Computed values

nickeline (NiAs) in P63/mmc by SevenNet-0 (machine-learned potential) => volume 14.4 Å³/atom; vs measured: volume 14.07 Å³/atom (diffraction)
B4N3P in Cm by GGA-PBE => volume 7.3 Å³/atom
Ba2BiTaO6 in C2/m by GGA-PBE => volume 16.1 Å³/atom
RuPtPd4Bi6 in R-3 by GGA-PBEsol => volume 21.9 Å³/atom
Ba6N2AsP in Fm-3m by WC => volume 30.6 Å³/atom
Zr2SnGeO8 in I-42m by MACE-MPA-0+D3(BJ) (machine-learned potential) => volume 11.1 Å³/atom
InAl2P3 in Cmc21 by GGA-PBE => volume 22.5 Å³/atom
BeNi3Al2 in Cmmm by MACE-MPA-0 (machine-learned potential) => volume 11.1 Å³/atom
ScZnAlO4 in R3m by MACE-MPA-0 (machine-learned potential) => volume 11.1 Å³/atom
ordered Al0.25In0.75N in Pm-3m by PET-MAD-S 1.6 (machine-learned potential) => volume 11.7 Å³/atom
NiPtSi in P-62m by MACE-MPA-0 (machine-learned potential) => volume 13.3 Å³/atom
HfSnSi2O8 in Fmm2 by GGA-PBEsol => volume 23.2 Å³/atom
Zr3CN2 in Immm by LDA => volume 12.0 Å³/atom
Al2AsBi in R3m by GGA-PBE => volume 28.1 Å³/atom
ordered Sn0.75Si0.25S0.25Se1.75 in P1 by r²SCAN => volume 30.6 Å³/atom
Cd3SSeTe in Imm2 by PET-MAD-S 1.6 (machine-learned potential) => volume 29.6 Å³/atom
Sc4YN5 in C2/m by PET-OMat-S (machine-learned potential) => volume 12.2 Å³/atom
fcc Ir in Fm-3m by GGA-PBEsol => volume 14.1 Å³/atom; vs measured: volume 14.15 Å³/atom (diffraction)
Sn6Ge3PbSi2 in C2 by GGA-PBE => volume 30.8 Å³/atom
NaBaInGa2P4 in P-42m by PET-MAD-S 1.6 (machine-learned potential) => volume 26.7 Å³/atom
ordered AgAl0.75In0.25Te2 in C2 by GGA-PBE => volume 32.3 Å³/atom
NaSc3HgSb4 in P-43m by GGA-PBE => volume 34.0 Å³/atom
wurtzite CdTe in P63mc by GGA-PBEsol => volume 34.4 Å³/atom; vs measured: CdTe (F-43m): volume 34.01 Å³/atom (diffraction)
Ta2NbVN4 in Amm2 by r²SCAN => volume 10.3 Å³/atom